Simulation summary

- CrPS4 (space group C2/m): rVV10 V/N 20.5 Å^3/atom [experiment: CrPS4 (C2): volume 20.16 Å³/atom (diffraction)]
- GdCrO3 (space group Pnma): PBE+U total magnetic moment per atom 0.00 μB/atom
- KLaSn2O6 (space group P4/mmm), at 7.5 GPa: PBE V/N 13.2 Å^3/atom
- wurtzite MgO (space group P63mc), +3.6% shear strain between [1-100] and [0001]: PBE nearest-neighbor distance averaged over all atoms 1.987 Å, distance from oxygen to the closest atom in its first coordination shell 1.986 Å, maximum first-shell bond length around oxygen 2.005 Å
- In2Y3Al3N8 (space group Pm): HSE06@PBE calculated minimum direct band gap 2.329 eV
- kagome FeSn: PBE (remark: not the ground state) electronic density of states near the Fermi level (within about 0.2 eV) 0.802 states/eV per atom, spin polarisation in the vicinity of the Fermi level -18.31 %, largest local spin magnetic moment μ_spin 1.980 μB [experiment: ordered moment 1.85 μB (hexagonal kagome (CoSn type), for Fe, 100 K)]
- hcp Pd (space group P63/mmc): r2SCAN minimum optical phonon frequency ω_min at the Γ point (imaginary modes negative) 62.51 1/cm
- W3Mo3Co7 (space group R3m): PBE total magnetic moment per atom 0.13 μB/atom
- Tl2SnPbI6 (space group P4/m), on the lattice of Cs2SnPbI6: HSEsol calculated band gap E_g 1.77 eV
- TaNbCN (space group P31m): PBEsol electronic density of states near the Fermi level (within about 0.4 eV) 0.505 states/eV per atom
- ordered Cd0.5Zn0.5SiSe3 (space group R3): HSE06@PBE calculated band gap E_g 1.17 eV
- ordered Zr0.5Ti2.5N2O3 (space group Cm), (001) plane strained biaxially by -1%: PBE V/N 12.0 Å^3/atom
- ordered AlP0.2As0.8 (space group Cm): MACE-MPA-0 (machine-learned potential) V/N 22.8 Å^3/atom
- Eu3Pd20As6 (space group Fm-3m): PBE+U total magnetic moment per atom 0.73 μB/atom
- ReMoO6 (space group P2/m): PET-OMat-S (machine-learned potential) K_0 150 GPa
- Nb2S5 (space group Pmmn): AM05 E_f -0.73 eV per atom
- ordered AgTa0.5Nb0.5O3 (space group Cm): MACE-MPA-0 (machine-learned potential) (remark: doubtful) modulus of rigidity (Hill average) 40.79 GPa, Hill-averaged Young's modulus 111.1 GPa, Poisson's ratio (Voigt–Reuss–Hill average) 0.362, longitudinal wave speed c_L in a polycrystal 5.045 km s⁻¹, transverse wave speed c_T in a polycrystalline solid 2.346 km s⁻¹, Debye temperature (elastic) 333.5 K
- BaSrFeBiO6 (space group F-43m), +1% axial strain in the [110] direction: HSE03 (remark: not the ground state) calculated band gap E_g 0.00 eV
- HfN (space group P63/mmc), at 5 GPa: PBEsol (remark: doubtful) mean Fermi velocity ⟨v_F⟩ 5.149 10⁵ m/s
- Cs2PtC2 (space group P-3m1): LDA calculated minimum direct band gap 1.191 eV
- L12 Ni3Fe: PBE total magnetic moment per atom 1.18 μB/atom [experiment: saturation moment per atom 1.2 μB (Cu3Au type, 0 K, ordered state)]
- ordered Ba0.5Sr0.5ZrO3 (space group Pmm2): r2SCAN m_e* 0.53 m0
- CuGaSSe (space group Cc), (001) plane strained biaxially by -0.75%: PET-OMat-S (machine-learned potential) minimum optical phonon frequency ω_min at the Γ point (imaginary modes negative) 67.16 1/cm
- PtNi7Ge2Si6 (space group Pm), -1.2% biaxial strain in the (010) plane: RPBE electronic density of states near the Fermi level (within about 0.4 eV) 0.281 states/eV per atom
- ScBN2 (space group Cm): r²SCAN+D3(BJ)+SOC electronic density of states near the Fermi level (within about 0.4 eV) 0.097 states/eV per atom
- Sc3C2Br (space group P-3m1), lattice fixed to that of Sc3C2Cl: r2SCAN (remark: doubtful) hole effective mass m_h* harmonically averaged over directions 0.662 m0
- ordered PbS0.5Se0.5 (space group R-3m): PBE0 calculated minimum direct band gap 1.160 eV [experiment: PbS0.5Se0.5 (alloy, Fm-3m): band gap 0.33 eV (300 K)]
- HfC (space group Fm-3m), on the lattice of TaC: optB88-vdW electronic density of states near the Fermi level (within about 0.2 eV) 0.132 states/eV per atom, modulus of rigidity (Hill average) 242.7 GPa, Hill-averaged Young's modulus 598.4 GPa, c11 806.1 GPa, c12 156.3 GPa, c44 199.4 GPa [experiment: unstrained HfC (B1 NaCl, Fm-3m): shear modulus 195 GPa (298 K), C12 114 GPa (298 K); unstrained HfC (Fm-3m): C11 500 GPa, C44 180 GPa; unstrained HfC (rock salt, Fm-3m): Young's modulus 424 GPa]
- KLi6Sc (space group R-3m): PET-OMat-S (machine-learned potential) V/N 27.7 Å^3/atom
- zinc-blende GaAs (space group F-43m): MACE-MPA-0 (machine-learned potential) modulus of rigidity (Hill average) 33.23 GPa, Hill-averaged Young's modulus 85.10 GPa, c11 92.04 GPa, c12 50.93 GPa, c44 45.85 GPa [experiment: shear modulus 48.8 GPa (zincblende, isotropic polycrystal average), Young's modulus 124 GPa, C11 118.8 GPa (zinc blende), C12 53.8 GPa (cubic, single crystal), C44 59.4 GPa (at room temperature, on a single crystal)]
- Ag3Sb (space group Pmm2), +4.5% shear strain between [001] and [010]: LDA electronic density of states near the Fermi level (within about 0.2 eV) 0.290 states/eV per atom, mean Fermi velocity ⟨v_F⟩ 9.430 10⁵ m/s, strain energy 3.740 meV/atom, shear stress 1.420 GPa
- YScInN3 (space group P-3m1), ordered P-3m1 structure with 0% unlike-atom pairs: PBEsol energy per atom referenced to the P3m1 atomic arrangement 2.329 meV/atom